DFT results

[MACE-MPA-0 (machine-learned potential)] LiSbTiSnO6 [R3]: V/N = 12.3 A^3/atom
[PBE+D3(BJ)] In6Te5S [Cm]: electron band mass = 0.11 m_e
[PBE] NaYAsBr [P4/mmm, No. 123], neutral Y interstitial (Y_i), 32-atom cell: D(E) averaged from about 0.4 eV below to about 0.4 eV above E_F = 0.198 states/eV per atom
[r2SCAN] In5PAs3Sb [Cm, No. 8], neutral As monovacancy (V_As) (site 2 of 3), 30-atom cell, from the pure elements (remark: doubtful): energy of formation = 2.71 eV
[PBE0@PBE] alpha-quartz SiO2(0001) surface [P3221, No. 154], 7.3 Å film: computed E_g (direct) = 6.454 eV; vs experimental value: bulk SiO2 (P42/mnm): optical gap 8.75 eV (single crystal, 290 K, optical absorption threshold)
[rev-vdW-DF2] GeSb2Se4, neutral Se-on-Ge antisite (Se_Ge) in a sheet, 28-atom cell (remark: doubtful): IP = 4.89 eV
[PBEsol] ZrSSe(110) surface [Imma, No. 74], 10.7 Å film: CBM depth below vacuum = 5.24 eV
[r2SCAN+rVV10] PdTa2S2Se4 [Cm, No. 8], sheet, 2 layers (remark: doubtful): work function = 5.43 eV